## delafossite AgAlO2 [R-3m], Au substituting for Ag, 1 in 7
HSE06 results
calculated largest eigenvalue gap in the neighborhood of the Fermi level: 2.693 eV
calculated energy separation between the highest filled and lowest empty states: 2.693 eV
measured: undoped AgAlO2 (3-layer polytype, R-3m): band gap 3.2 eV (powder, diffuse reflectance)

## MgAg2SiTe4 [I-42m, #121]
PBEsol results
elastic stiffness c33: 56.00 GPa
elastic stiffness c44: 19.61 GPa
Poisson's ratio (Hill): 0.363
polycrystalline P-wave velocity: 3.506 km s⁻¹
polycrystalline transverse sound velocity: 1.626 km s⁻¹
Debye temperature Θ_D from the average sound velocity: 174.6 K

## Ag7Zn2Ga2 [Imm2], (010) surface, 5.9 Å film
HSE06 results
remark: doubtful
DOS near E_F (about ±0.2 eV): 0.229 states/eV per atom

## ScHf3Pt2 [Pmc21], (010) surface, 8.1 Å film
MS0 results
DOS near E_F (about ±0.2 eV): 1.052 states/eV per atom

## Co5NiCu2 [Pmm2, #25], Co_{Cu}^{×} center (next to 10 Co and 2 Cu), 32-atom host supercell, chemical potentials taken from the elemental phases
PBEsol results
formation energy E_f: -0.44 eV

## Mo4BSi [P4/mcc], (101) surface, 5.5 Å film
HSE06 results
DOS near E_F (about ±0.2 eV): 0.412 states/eV per atom

## Fe7Co2 [P-3m1, #164], (10-10) surface, 6.9-Å-thick slab
HSE03 results
remark: doubtful: it includes the strain energy of another functional's geometry
surface energy per unit area: 2.39 J m⁻²

## FrRb2TaTe4 [I-42m, #121], V_{Ta}^{×} center, 32-atom host supercell
r2SCAN results
calculated largest eigenvalue gap in the neighborhood of the Fermi level: 0.545 eV
calculated energy separation between the highest filled and lowest empty states: 0.545 eV

## LiTlCl4 [C2/m, #12], 2D form, 2 layers thick
LDA results
electron effective mass m*: 0.53 m₀

## ordered GeSe0.5Te0.5 [P2_1/m, #11], 2D form, 1 layer thick
HSE06 results
remark: doubtful: it includes the strain energy of another functional's geometry
ΔE_f: -0.07 eV/atom

## Cs2BiF6 [P-3m1, #164], (10-10) surface, 22.4-Å-thick slab
HSE06 results
calculated electronic band gap: 0.00 eV

## HfTi2Sb, thin (001)-oriented layer, thickness t ≈ 8 Å (ordered-cell indices), Zr substitution at the outermost Ti sites
r2SCAN results
remark: doubtful
net magnetic moment μ: 0.19 Bohr magnetons per atom